Ti6WSi (Pm-3)
functional: r2SCAN
E_f: -0.18 eV/atom

CaSc2I6 (P312)
functional: r2SCAN+rVV10
crystal density: 4.51 g cm⁻³
cohesive energy (E_coh): 3.60 eV/atom

CaPd5 (P6/mmm)
functional: PBE
V/N: 18.4 Å³ per atom
observed: volume 16.15 Å³/atom (diffraction)

W4Co3 (P6/mmm)
functional: r2SCAN
E_f: 0.15 eV/atom

SrGeB2O6 (P1)
functional: PBE
E_f: -2.33 eV/atom

TiPd2 (Immm)
functional: r2SCAN
E_f: -0.65 eV/atom

Ta5Zn18 (C2/m)
functional: r2SCAN
V/N: 15.2 Å³ per atom

Ru2AlB2 (Cmmm)
functional: PBE
E_f: -0.35 eV/atom

BS2ClF6 (P1)
functional: rev-vdW-DF2
E_f: -1.79 eV/atom

Th3Pt3Sb4 (I-43d), gap: HSE06, wavelength: 589, thickness: 500
functional: r2SCAN+rVV10 with independent particles and HSE06's gap, where absorption reaches 1 per μm
remark: by direct transitions alone, 0.24 eV above the indirect gap
E(α = 1 μm⁻¹): 1.58 eV

Zn2Sn2AsP3 (R3m)
functional: HSE06
computed minimum vertical gap between the valence and conduction bands: 0.46 eV

NaInSe2 (R-3m)
functional: HSEsol
computed E_gap: 1.83 eV

NaFe2F6 (P312)
functional: r2SCAN+U
computed minimum vertical gap between the valence and conduction bands: 0.98 eV

Sr2Co2O5 (Amm2)
functional: r2SCAN+U
crystal density: 5.13 g cm⁻³
signed distance to the hull of all other phases (positive above): 19 meV per atom

LiBeCl3 (C222_1)
functional: r2SCAN
high-frequency dielectric constant ε_∞ (r2SCAN): 2.52

Cd2CoFeO6 (P-1)
functional: r2SCAN+U
max. atomic moment: 3.35 μB
magnetic polarization J: 0.76 T
absolute value of the spin polarization at E_F: 100 %
lowest energy among non-FM spin configurations, referenced to FM: 16 meV per magnetic atom

EuMgRuH6 (F-43m)
functional: r2SCAN
total magnetic moment per atom: 0.78 μ_B/atom

Rb2CuAgC4 (I4/mmm)
functional: r2SCAN
total magnetic moment per atom: 0.00 μ_B/atom

calcium carbide (Pa-3)
functional: r2SCAN
V/N: 16.5 Å³ per atom
observed: CaC2 (P-1): volume 16.32 Å³/atom (diffraction)

RbMnO2 (Cmcm)
functional: HSE06
computed minimum vertical gap between the valence and conduction bands: 4.14 eV

LuFe4Ge2 (Pnnm)
functional: r2SCAN
max. atomic moment: 2.64 μB
magnetic polarization J: 1.09 T
absolute value of the spin polarization at E_F: 9 %
observed: ordered moment 0.44 μB (orthorhombic low-temperature phase, powder, for Fe, neutron diffraction)

scheelite-type potassium periodate
functional: HSE06
computed E_gap: 4.21 eV

NaBaInP2 (I-4m2)
functional: HSEsol
V/N: 24.4 Å³ per atom

WSiB (Pnma)
functional: r2SCAN
total magnetic moment per atom: 0.00 μ_B/atom